First-principles data

Within HSE06@PBE, GeSi2N4 [No. 6] (-3% biaxial strain parallel to (100)) is found to have a computed smallest direct gap of 5.471 eV.

Al3PAs2 [No. 156] ((11-20) in-plane biaxial strain of +1.5%, no out-of-plane cell relaxation) was studied in HSE06@PBE, where its computed smallest direct gap equals 2.489 eV.

Within hybrid DFT (HSE06), rock-salt thallium bromide is found to have a computed smallest direct gap of 2.864 eV. When TlBr (Pm-3m) is measured, the smallest direct gap is 3.05 eV (optical).

Within DFT (r2SCAN), KBiS2 [R-3m] is found to have a computed smallest direct gap of 2.099 eV. Experiment gives KBiS2 (alloy, Fm-3m) a band gap of 1.23 eV (diffuse reflectance).